Computed values

rhombohedral dipotassium magnesium dicarbonate (space group R-3m) by r2SCAN => cohesive energy (Ec) 5.30 eV/atom
KV2O4(IO3)3 (space group Ima2), on the r2SCAN structure by HSE06 => theoretical minimum direct energy gap 2.82 eV
C15 TaV2 (space group Fd-3m) by LDA => atomic volume 14.2 Å³ per atom; vs measured: volume 15.29 Å³/atom (diffraction)
monoclinic NaVSi2O6 (space group C2/c) by HSE06 => formation energy per atom -2.78 eV/atom